Computed values

PbY5Te4 (No. 87)
functional: r2SCAN
net magnetic moment: 0.00 μB/atom

Tb2SnSe4 (P2/m)
functional: r2SCAN+rVV10
remark: 4f moments left out
net magnetic moment: 0.00 μB/atom

Gd4Sb3 (No. 220)
functional: r2SCAN+rVV10
net magnetic moment: 4.43 μB/atom

Ca4Ag3In (No. 25)
functional: r2SCAN
net magnetic moment: 0.00 μB/atom

Fe13Zn3 (No. 221)
functional: r2SCAN
net magnetic moment: 2.10 μB/atom

Ti3B4 (Immm)
functional: r2SCAN
net magnetic moment: 0.00 μB/atom

Sr16Zn7SnP16 (No. 1)
functional: HSEsol
net magnetic moment: 0.00 μB/atom

Ba3MnNb2O9 (barium manganese niobate) (No. 164)
functional: r2SCAN
net magnetic moment: 0.00 μB/atom
lab value: saturation moment per atom = 0.3267 μB (polycrystal, in a saturating field, 1.5 K, dc magnetization up to 35 T)